Calculated properties

| formula | space group | theory | r2SCAN-BTE κl ∥ a at 300 K [W/m-K] | κL along b at 300 K (r2SCAN, phonon BTE) [W/m-K] | c-axis κ_lat at 300 K from first-principles Boltzmann transport (r²SCAN) [W/m-K] | r2SCAN BTE mean free path Λ50 at 50% thermal conductivity accumulation at 300 K [nm] | isotopically pure average lattice thermal conductivity at 300 K (r2SCAN, BTE) [W/m-K] | r2SCAN BTE 4ph share of heat-carrying phonon scattering at T = 300 K [%] | measured |
|---|---|---|---|---|---|---|---|---|---|
| chalcopyrite CuGaTe2 | I-42d | r²SCAN+rVV10 | 13.16 | 13.16 | 13.14 | 193.6 | 13.42 | 15.9 | thermal conductivity = 5.5 W/(m K) (polycrystal, 97% dense, 300 K, absolute steady-state method), thermal conductivity = 6.7 W/(m K) (300 K, less the electrons' part, lattice part) |
| ordered AlSb0.75P0.25 | I-42m, no. 121 | r²SCAN+rVV10 | 36.95 | 36.95 | 31.12 | 484.0 | 36.07 | 13.0 | - |
| thortveitite-type V2Cd2O7 | - | DFT-r2SCAN | 2.72 | 2.16 | 2.65 | 13.1 | 2.54 | 18.3 | - |
| grossite Al4CaO7 | - | DFT-r2SCAN | 8.83 | 7.98 | 11.79 | 39.3 | 9.69 | 6.9 | - |